DFT results

Formula, Symmetry, System, Functional, Volume per atom [Å3/atom], experimental value
chalcopyrite GaCuTe2, I-42d, "ε_[110] = -1.5%, uniaxial", r²SCAN+SOC, 27, -
GaMo, Cmcm, -, r²SCAN+rVV10, 15, -
MgCN2, R-3m, under 8 GPa pressure, MACE-MPA-0 (machine-learned potential), 11, -
RhPt, R-3m, -, PBEsol, 14, -
CaLiTeI, R3m, -, PET-OMat-S+D3(BJ) (machine-learned potential), 38, -
In4GaAl3As8, I-4m2, -, r2SCAN, 25, -
WFr2OCl5, I4mm, -, PET-MAD-S 1.6 (machine-learned potential), 30, -
MoTi2In, P4/mmm, -, r2SCAN, 17, -
10H-SiC, P3m1, -, PET-MAD-S 1.6 (machine-learned potential), 10, volume 10.34 Å³/atom (diffraction)
Zn3Cd4S5Te2, R3m, under 4.5 GPa pressure, WC, 23, -
GaInPSb, Pmm2, -, N12, 27, -
ordered Mg0.5Zn0.5Lu, Fm-3m, -, PBEsol, 22, -
K3VO4, I-42m, +2% biaxial strain in the (001) plane, PBEsol, 20, unstrained K3VO4 (I-42m): volume 17.82 Å³/atom (diffraction)
V3GaC2, P63/mmc, -, HSE06, 11, -
Pd2LaCaSb2, P-3m1, -, PBEsol+U, 24, -
ZnSc2C, P63/mmc, -, PBEsol, 17, -
InTi6Si, P-6m2, -, HSE06, 17, -
CsKH2I4, I422, -, r²SCANh, 39, -
Ba2ZrTiN4, P4mm, +1.2% biaxial strain in the (001) plane, HSE06, 17, -
AlLa2Mg, P4/mmm, -, mBEEF, 29, -
SrBaAsI, R3m, +1.6% biaxial strain parallel to (11-20), HSE06, 40, -
CaGe2O5, P-1, +1% biaxial strain parallel to (100), r²SCAN+D3(BJ)-ATM, 11, unstrained CaGe2O5 (P-1): volume 11.35 Å³/atom (diffraction)
AlIn5As3Sb3, P3m1, -, LDA, 30, -
HgCd3S2Te2, P3m1, under 6 GPa pressure, PBEsol, 27, -
CaYC4, Cmmm, -, r2SCAN, 15, -
KSr2AsO, P4/mmm, -, HSE12s, 25, -
RuNb5, P4/mmm, -, HSEsol, 17, -
Zn5Au, P-62m, -1.5% biaxial strain parallel to (0001), r2SCAN, 14, -
CuCoZr4, Cmmm, -, r²SCAN+rVV10, 18, -
MgHg2PbTe4, I-4, -, r2SCAN, 38, -
HfZr2Cu, P4/mmm, -, PET-OMat-S (machine-learned potential), 20, -
Pd2V, Immm, "ε_[001] = -2.4%, uniaxial", PET-MAD-S 1.6 (machine-learned potential), 14, unstrained Pd2V (Immm): volume 14.18 Å³/atom (diffraction)